rev-vdW-DF2 gives InSbSeTe2 (R3m) (remark: doubtful: the gap is so narrow that the bands may be crossed or inverted) a computed smallest direct gap of 0.154 eV. r2SCAN+D3(BJ) gives a substitutional arsenic atom in trigonal Se (on 1 of 27 sublattice sites) a computed widest gap near the Fermi level of 0.523 eV and a computed gap between filled and empty levels of 0.000 eV. Experiment gives undoped Se (gray, helical chains, P3121) a band gap of 1.84 eV. PET-OMat-S (machine-learned potential) predicts that CsRbMnHgF6 (F-43m) (remark: doubtful: the cell is unstable against strain in DFT) has a bulk modulus of 54 GPa. PBEsol predicts that an atomically thin sheet of Pb4SO3 (remark: doubtful) has a hole mass (harmonic mean over directions) of 0.512 m_e. r2SCAN+D3(BJ) predicts that Hf4S5Se3 (Cm) has a volume of 23 Å³ per atom. r2SCAN+rVV10 predicts that SrPd5 (P6/mmm) (remark: doubtful: it includes the strain energy of another functional's geometry) has a formation energy of -0.4 eV per atom. TPSS gives an atomically thin sheet of GeBiSbTe4 (R3m) (2-layer-thick film) (remark: doubtful) an electron affinity of 4.1 eV. PBE gives a neutral vacancy on the titanium sublattice in ZrTiO4 (Pmc21) (24 atoms per supercell, pure elements as reference) (remark: doubtful: it includes the strain energy of another functional's geometry) a formation energy of 15.3 eV. r2SCAN predicts that Cu2GeSe3 (Cc) has a lattice constant a of 6.784 Å, a lattice constant b of 11.82 Å, a lattice constant c of 6.828 Å, a density of 5.608 g/cm³, a mean distance to the nearest neighbour of 2.385 Å and a β of the conventional cell of 109.2 °. When it is measured, a = 6.77, b = 11.862, c = 6.771 Å (single crystal, 293 K, single-crystal X-ray diffraction, on the paper's own axes). When Cu2GeSe3 (Imm2) is measured, the density is 5.57 g/cm³. MACE-MPA-0 (machine-learned potential) gives a neutral vacancy on the yttrium sublattice in AgYO2 (P63/mmc) (32 atoms per supercell, pure elements as reference) a formation energy of 11.8 eV. PBEsol predicts that an atomically thin sheet of Bi2SbAsSe3Te3 has a mean distance to the nearest neighbour of 2.816 Å, a height between the outermost atoms of 7.298 Å, a lattice constant a of 4.105 Å, a lattice constant b of 7.133 Å, a mean distance from Sb to its 6 nearest neighbours of 2.965 Å and a mean distance from As to its 6 nearest neighbours of 2.822 Å. PBE predicts that Cd3SnS4 (Cmmm) (remark: doubtful: the average over energy may be far from the value at the Fermi level itself, and can even change the other way) has a density of states within about 0.4 eV of the Fermi level of 0.117 states/eV per atom.